Calculated properties

1. C4H8N3O4As (P1): TASK calculated minimum direct energy gap 4.396 eV
2. Al4PAsBiSb (Pm): mBJ calculated minimum direct energy gap 0.944 eV
3. zinc blende AlN: GW (G₀W₀@HSE06) calculated minimum direct energy gap 6.503 eV; vs measured: AlN (F-43m): smallest direct gap = 5.93 eV (film, spectroscopic ellipsometry)
4. BaTiSe3 (P3m1), on the lattice of BaTiS3: HSE calculated minimum direct energy gap 1.181 eV; vs measured: unstrained BaTiSe3 (P31c): band gap = 0.2 eV (lowest absorption edge in polarised infrared transmission)
5. rhombohedral BiFeO3, -2% isotropic strain within the (11-20) plane: HSE calculated minimum direct energy gap 3.447 eV, maximum local spin moment 4.056 μ_B, elastic strain energy 5.629 meV atom⁻¹, mean in-plane stress (negative in compression) -3.644 GPa; vs measured: unstrained BiFeO3 (rhombohedrally distorted perovskite, R3c): ordered moment = 4.11 μB (single crystal, for Fe)
6. C3H7PO2 (P-1): PBEsol+D3 calculated minimum direct energy gap 4.211 eV
7. Ga2S2Te (I41md), uniaxial strain ε = -0.5% along [100]: DSH calculated minimum direct energy gap 3.592 eV
8. Ga7AlTeSe7 (P3m1): evGW0@PBEsol calculated minimum direct energy gap 1.668 eV
9. RbCaClBr2 (Cmcm): HSE calculated minimum direct energy gap 6.064 eV
10. HfZr2SiO8 (Immm): HSE06@PBE calculated minimum direct energy gap 4.391 eV
11. Rb3TlNa2Li2Te4 (Fmm2): HSE calculated minimum direct energy gap 2.755 eV, direction-averaged hole mass mh (harmonic mean) 0.958 m0
12. AgAuCdSiS4 (I-4): GGA-PBEsol calculated minimum direct energy gap 0.568 eV
13. Pb4H6Cl10Si4 (P-1), at 1.5 GPa: HISS calculated minimum direct energy gap 2.951 eV
14. C6H5N3OS (P21), at 6 GPa: PBEsol+D3(BJ) calculated minimum direct energy gap 2.267 eV
15. Ga4Al4TeSe7 (P3m1), -1.5% isotropic strain within the (0001) plane: HSE06+D3(BJ) calculated minimum direct energy gap 1.871 eV
16. tetragonal CaTiO3 (I4/mcm), +1.5% shear strain between [100] and [001]: r²SCAN calculated minimum direct energy gap 2.743 eV; vs measured: unstrained CaTiO3 (orthorhombic perovskite, Pnma): smallest direct gap = 3.5 eV (Gamma-Gamma, approximate)
17. Li5BiO5 (C2/m): HSE calculated minimum direct energy gap 3.514 eV
18. BaAl2HfO6 (P4/mmm): r²SCAN0 calculated minimum direct energy gap 5.032 eV
19. LiGeBiS3 (P3m1): GGA-PBEsol calculated minimum direct energy gap 0.909 eV
20. Mg2Al2Se5 (P-3m1): HSE06+D3 calculated minimum direct energy gap 2.192 eV, direction-averaged hole mass mh (harmonic mean) 0.658 m0
21. C2N4O4Se3 (C2/c), using the C2N4O4S3 cell parameters: HSE06+D3 calculated minimum direct energy gap 1.965 eV, direction-averaged hole mass mh (harmonic mean) 3.449 m0
22. YTa7O19 (P-6c2), +1.5% isotropic strain within the (0001) plane: HSE calculated minimum direct energy gap 4.782 eV
23. KYHfTiO6 (F-43m): GGA-PBEsol calculated minimum direct energy gap 2.251 eV
24. Ga2AlN3 (P3m1), -1% isotropic strain within the (0001) plane: PBE0 calculated minimum direct energy gap 4.576 eV; vs measured: Ga2AlN3 (alloy, P63mc): band gap = 4.09 eV (film, photoluminescence peak)
25. C2H10N2OTe3W (P21/c): rSCAN calculated minimum direct energy gap 1.518 eV
26. Al5BNP3As2 (Pm), (100) in-plane biaxial strain of +2%, no out-of-plane cell relaxation: CAM-B3LYP calculated minimum direct energy gap 3.616 eV
27. KGaTe2 (I-42d): HSE calculated minimum direct energy gap 2.125 eV
28. SiC2N4 (Pn-3m): GW (G₀W₀@HSE06) (remark: doubtful: the step to a band edge, which was taken from another method's bands, may not hold here) calculated minimum direct energy gap 6.719 eV
29. SrPbNb4O12 (P2/m): N12-SX calculated minimum direct energy gap 4.492 eV
30. SrCuSb (P63/mmc): r²SCAN+rVV10 (remark: doubtful: the gap is so narrow that the bands may be crossed or inverted) calculated minimum direct energy gap 0.728 eV
31. SrAu2O2 (I41/amd): LDA+U calculated minimum direct energy gap 1.564 eV
32. body-centered cubic Ag3PO4, +0.75% isotropic strain within the (001) plane: HSE calculated minimum direct energy gap 1.912 eV, median energy of optical transitions 10.58 eV, elastic strain energy 0.327 meV atom⁻¹, mean in-plane stress (negative in compression) 0.653 GPa